Simulation summary

With PET-OMat-S (machine-learned potential), we obtain for SnSi$_3$C$_4$ [No. 38] a bulk modulus of 178 GPa.

Calculations on Mo with EAM (force field) yield a bulk modulus of 261 GPa. Experiment gives it a bulk modulus of 272.5 GPa (300 K).

Calculations on Al$_3$As$_2$Sb [No. 119] with MACE-MPA-0 (machine-learned potential) yield a bulk modulus of 67 GPa.

With DFT (PBEsol), we obtain for TiHfPb$_2$O$_6$ [No. 160] a bulk modulus of 143 GPa.

With MACE-MPA-0 (machine-learned potential), we obtain for WMoIr2O8 [Pmmm] (remark: doubtful: it relaxed to a cell whose proportions differ from the given one's by over 8%) a bulk modulus of 225 GPa.

With DFT-LDA, we obtain for FeSi-type CoSi a bulk modulus of 247 GPa. In the lab, CoSi (P213) shows a bulk modulus of 207 GPa.

With SevenNet-l3i5 (machine-learned potential), we obtain for Cu$_2$S [No. 225] a bulk modulus of 106 GPa.

Calculations on Ge$_3$Sn [No. 8] with GFN1-xTB (tight binding) yield a bulk modulus of 68 GPa.

With rVV10, we obtain for B$_6$N$_5$As [No. 155] a bulk modulus of 111 GPa.

With EAM (force field), we obtain for Al$_4$Cu$_{11}$Ag [No. 115] (remark: doubtful: it relaxed to a cell whose proportions differ from the given one's by over 8%) a bulk modulus of 102 GPa.

Calculations on WVTi$_3$C$_5$ [No. 160] with PET-OMAD-S (machine-learned potential) yield a bulk modulus of 275 GPa.

With DFT (PBEsol), we obtain for RuPtAgAl [F-43m] a bulk modulus of 206 GPa.

With DFT (PBE), we obtain for ZnHgSe$_2$ [No. 156] a bulk modulus of 48 GPa.

Calculations on Ga$_2$InSb$_3$ [No. 186] with DFT (PBEsol) yield a bulk modulus of 47 GPa.

With r2SCAN+rVV10, we obtain for TmMg$_3$ [No. 221] a bulk modulus of 26 GPa.

Calculations on MoTiN$_2$ [No. 123] with PET-OMat-S (machine-learned potential) yield a bulk modulus of 281 GPa.